Computed values

tetragonal ordered In0.5Al0.5Sb (P-4m2) (ε_biax = +2% in the (110) plane, all other strains zero) was studied in revTPSS, where its computed smallest direct gap equals 0.391 eV.
tetragonal ordered PbZr0.5Ti0.5O3 (P4mm) was studied in HSE06, where its computed smallest direct gap equals 3.944 eV.
Zn2SO (Cm) was studied in PBE, where its computed smallest direct gap equals 1.319 eV.
trigonal ordered In0.75Ga0.25Se0.75S0.25 (P3m1) (pressurized to 4 GPa) was studied in GW (G0W0@PBE), where its computed smallest direct gap equals 1.423 eV.
diamond cubic Si was studied in r2SCAN, where its computed smallest direct gap equals 2.709 eV. Experimentally, it has a smallest direct gap of 3.4 eV (300 K).
Within HSE06@PBE, orthorhombic GeSi5 (Cmc21) is found to have a computed smallest direct gap of 1.065 eV.
orthorhombic HfO2 (Pbca) was studied in PBE, where its computed smallest direct gap equals 4.310 eV. In experiments on HfO2 (monoclinic, P21/c), the smallest direct gap is 5.61 eV (powder, 300 K, diffuse reflectance).
monoclinic AlGa5P5As (Cm) was studied in HSE06@PBE, where its computed smallest direct gap equals 1.628 eV.
Within HSE06, Na2FeO4 (Cmcm) (no spin) (remark: doubtful: the step to a band edge, which was taken from another method's bands, may not hold here) is found to have a computed smallest direct gap of 0.939 eV.
tetragonal TiLi2GeO5 (P4/nmm) (pressurized to 10 GPa) was studied in PBEsol, where its computed smallest direct gap equals 4.055 eV.
monoclinic Pb3As2O8 (C2) was studied in mBJ, where its computed smallest direct gap equals 4.686 eV.
Within r²SCAN0, Tl3VSe4 (I-43m) (-4.5% biaxial strain in the (001) plane) is found to have a computed smallest direct gap of 2.748 eV.
Within HSE06@PBE, a 2D form of In3Se2S (ε_biax = +1% in plane) is found to have a computed smallest direct gap of 2.186 eV.
Within HSE06@PBE, Zr3HfO8 (Pmm2) (+3% uniaxial strain along [001], other dimensions held) is found to have a computed smallest direct gap of 6.312 eV.
CeO2 (P42/mnm) was studied in PBE, where its computed smallest direct gap equals 2.362 eV. When CeO2 (cubic fluorite, Fm-3m) is measured, the smallest direct gap is 3.27 eV (powder, UV-vis absorption).
Sc2O3 (R3m) was studied in HSE06, where its computed smallest direct gap equals 5.277 eV. Measurements on Sc2O3 (Ia-3) find a band gap of 5.7 eV.
Within LDA, orthorhombic ordered MgS0.25Se0.5Te0.25 (Amm2) is found to have a computed smallest direct gap of 1.629 eV.
SrCaSn2O6 (Fm-3m) was studied in PBE+D3, where its computed smallest direct gap equals 0.796 eV.
monoclinic In6Se5S (Cm) was studied in HSE06@PBE, where its computed smallest direct gap equals 1.091 eV.
A sheet of In3GaSe4 (+1.2% uniaxial strain in its plane, at right angles to a shortest lattice vector) was studied in HSE06@PBE, where its computed smallest direct gap equals 2.093 eV.
Within HSE06@PBE, Cd3ZnSe2Te2 (Cm) (-1% uniaxial strain along [001]) is found to have a computed smallest direct gap of 1.221 eV.
Within PBE, trigonal Zn2MgO3 (P3m1) (pressurized to 12 GPa) is found to have a computed smallest direct gap of 1.380 eV. Measurements on Zn2MgO3 (alloy, P63mc) find a band gap of 3.99 eV (film, optical transmission).
monoclinic TaLaO4 (P2/c) (+0.5% [001] uniaxial strain) was studied in PBEsol, where its computed smallest direct gap equals 4.155 eV.
zinc-blende CdSe (F-43m) (+1% [110] uniaxial strain) was studied in rVV10, where its computed smallest direct gap equals 0.165 eV. In the lab, unstrained CdSe (zincblende, F-43m) shows a band gap of 1.7 eV (300 K).
Ga8Te2Se3S3 (P3m1) was studied in HSEsol, where its computed smallest direct gap equals 1.239 eV.
trigonal AlCu2ScO4 (P-3m1) was studied in r²SCAN0, where its computed smallest direct gap equals 4.724 eV.
tetragonal GeHf5N8 (I-4) was studied in HSE06@PBE, where its computed smallest direct gap equals 3.151 eV.
rhombohedral SnPbAs2 (R3m) was studied in PBE+D3(BJ) (remark: doubtful: the gap is so narrow that the bands may be crossed or inverted), where its computed smallest direct gap equals 0.282 eV.
cubic Na2O (Pn-3m) was studied in rSCAN, where its computed smallest direct gap equals 1.008 eV.
Within PBE, delafossite InCuO2 ((0001)-plane biaxial strain: -2%) is found to have a computed smallest direct gap of 0.696 eV.
Sr2ZrTiO6 (Fm-3m) (+2% biaxial strain in the (111) plane, other dimensions held) was studied in PBEsol, where its computed smallest direct gap equals 2.273 eV.
hexagonal AlN (P-6m2) was studied in GW (G0W0@PBEsol), where its computed smallest direct gap equals 3.076 eV. When AlN (F-43m) is measured, the smallest direct gap is 5.93 eV (film, spectroscopic ellipsometry).